Q: What does DFT-PBEsol give for CsYMnCl6 (P312)?
A: The cell volume per atom is 32.9 A^3/atom.

Q: What does DFT-r2SCAN give for MgHgZn3S5 (Imm2) (on the lattice of MgHgZn3Se5)?
A: The effective mass of electrons is 0.18 m_e.

Q: What does rVV10 give for YPt5 (Cm) (remark: doubtful: it includes the strain energy of another functional's geometry)?
A: The enthalpy of formation is -0.57 eV/atom.

Task: estimate the DFT-HSE06 result for In2Ga3P4Sb (R3m) (-4.5% uniaxial strain along [11-20]).
Answer: computed E_gap 0.00 eV

Task: estimate the PBEsol+DMFT result for Co4Pd4Ni (I4/mmm).
Answer: largest paramagnetic-state d-shell local moment at long times 1.426 Bohr magnetons, max. d-shell μ_inst 1.831 Bohr magnetons and quasiparticle mass enhancement 3.564

Task: estimate the DFT-r2SCAN result for Sr3Ca3As4N2 (P-62m).
Answer: effective mass of electrons 0.51 m_e

Q: What does LAK give for Pb3Ge5Se2Te6 (Cm) (+1% uniaxial strain along [100]) (remark: doubtful)?
A: The directionally averaged hole effective mass (harmonic mean) is 0.301 m_e.

Q: What does r²SCAN+rVV10 give for Pb4O2TeSe (Amm2)?
A: The median optical excitation energy is 3.013 eV.

Q: What does evGW0@r²SCAN give for Ba3ZrTi2O9 (Amm2) (at 6 GPa)?
A: The computed lowest direct bandgap is 4.110 eV.

Task: estimate the PET-OMat-S (machine-learned potential) result for SrCaIr3Rh (R-3m) (R-3m order with 25% unlike pairs).
Answer: cell volume per atom 18.8 A^3/atom

Task: estimate the SevenNet-0 (machine-learned potential) result for ZrTiSe6 (P-1) (remark: doubtful: it includes the strain energy of another functional's geometry).
Answer: enthalpy of formation -0.94 eV/atom

Q: What does DFT-HSE06 give for Zr4Ta2SiC4 (C2/m) (at 2 GPa)?
A: The mean density of states in a window of roughly ±0.4 eV centred on EF is 0.269 states/eV per atom.

Q: What does DFT-PBEsol give for BaNb3O8 (C2/m)?
A: The mean density of states in a window of roughly ±0.4 eV centred on EF is 0.429 states/eV per atom.

Task: estimate the DFT-PBEsol result for Rb2MgCdF6 (Fm-3m) (+1% biaxial strain in the (001) plane).
Answer: effective mass of electrons 0.51 m_e

Q: What does HSEsol give for B4NP2As (Pmm2) (at 3 GPa)?
A: The computed E_gap is 0.00 eV.

Task: estimate the sX-LDA result for Fr2NaLiSe2 (P-4m2) (+3% uniaxial strain along [100]).
Answer: energy at which optical absorption first reaches 10 per micrometre 3.370 eV, reflectance R at λ = 589 nm 15.52 %, optical constant n at 589 nm 2.300, optical extinction coefficient at a wavelength of 589 nm 0.001, optical constant n at 193 nm 1.538 and optical extinction coefficient at a wavelength of 193 nm 1.315

Q: What does DFT-PBEsol give for Cd5S4Se (I4/m)?
A: The B0 is 81 GPa.

Measurements on unstrained AgAlS2 (P3m1) find a volume of 18.14 Å³/atom (diffraction).
Q: What does DFT-HSE06 give for silver aluminium sulfide (P3m1) (-0.5% uniaxial strain along [11-20])?
A: The cell volume per atom is 18.3 A^3/atom.

Task: estimate the vdW-DF result for Zn5Ir6Al (Immm).
Answer: mean density of states in a window of roughly ±0.4 eV centred on EF 0.694 states/eV per atom

Q: What does HSE06+D3 give for Sn2PtS3Se3 (P3m1) (-1.6% biaxial strain in the (0001) plane)?
A: The lattice strain perpendicular to the (0001) planes is 1.718 %.

Task: estimate the rev-vdW-DF2 result for NbSn2S6 (C2/m).
Answer: cell volume per atom 22.2 A^3/atom

Task: estimate the DFT-r2SCAN result for TiPdNi4 (F-43m) (-2.4% uniaxial strain along [001]).
Answer: cell volume per atom 11.8 A^3/atom

Q: What does DFT-PBEsol give for MnAu2Ag6 (P-1) (+2% uniaxial strain along [100])?
A: The mean density of states in a window of roughly ±0.2 eV centred on EF is 0.344 states/eV per atom, the spin polarization near the Fermi level is -19.78 %, the maximum local spin moment is 4.100 Bohr magnetons, the elastic strain energy is 1.329 meV/atom and the uniaxial tensile stress (negative in compression) is 1.356 GPa.

Q: What does vdW-DF-C09 give for Ca2ZnIn2 (C2/m)?
A: The mean density of states in a window of roughly ±0.2 eV centred on EF is 0.564 states/eV per atom.

Task: estimate the N12 result for Ca8Te3SeH8 (C2/m) (remark: doubtful: it includes the strain energy of another functional's geometry).
Answer: enthalpy of formation -0.85 eV/atom

Task: estimate the DFT-PBEsol result for Sr2RhH5 (I4mm).
Answer: B0 44 GPa

Q: What does LC-ωPBE give for BeCd3Te4 (I-42m) (+1.12% shear strain between [100] and [001])?
A: The computed E_gap is 6.36 eV.

Q: What does optB88-vdW give for Ir2Rh3Ag (P3m1) (on the lattice of Ir2Co3Ag)?
A: The mean density of states in a window of roughly ±0.2 eV centred on EF is 1.126 states/eV per atom.

Task: estimate the DFT-r2SCAN result for ZrHfCu (P4/nmm).
Answer: cell volume per atom 18.9 A^3/atom

Task: estimate the PBEsol+D3 result for MgSnO2 (Pmn21) (on the lattice of CdSnO2).
Answer: directionally averaged hole effective mass (harmonic mean) 1.075 m_e

Task: estimate the DFT-PBEsol result for Sc4SiO8 (C2/m).
Answer: enthalpy of formation -3.33 eV/atom

Task: estimate the DFT-PBEsol result for InTaNi2 (P4/mmm) (on the lattice of AlTaNi2).
Answer: mean density of states in a window of roughly ±0.2 eV centred on EF 0.727 states/eV per atom, average band velocity magnitude at EF 4.654 10⁵ m/s, Voigt–Reuss–Hill shear modulus 73.60 GPa, modulus of elasticity (Hill average) 204.1 GPa, single-crystal elastic constant C11 331.7 GPa and single-crystal elastic constant C12 272.4 GPa